{"compound": "BaTa₄C₆", "space_group": "#123", "system": "[110] axis strained uniaxially by -1%", "method": "GGA-PBEsol", "average volume per atom [Å³/atom]": 14.8}
{"compound": "demicheleite-(Br) (BiSBr)", "space_group": "Pnma", "experimental value": "BiSBr (Pnma): smallest direct gap = 1.97 eV (nanostructure, diffuse reflectance)", "method": "GGA-PBEsol", "calculated Eg^dir [eV]": 1.915}
{"compound": "Nb₆AgHg₃", "space_group": "#38", "method": "r²SCAN", "formation enthalpy [eV/atom]": 0.10}
{"compound": "rutile VO2", "space_group": "P42/mnm", "system": "-2.4% uniaxial strain along [110]", "method": "vdW-DF-cx", "average DOS within approximately ±0.2 eV of the Fermi level [states/eV per atom]": 0.515, "spin polarization around the Fermi energy [%]": 96.33, "highest spin moment of any atom [μ_B]": 1.030}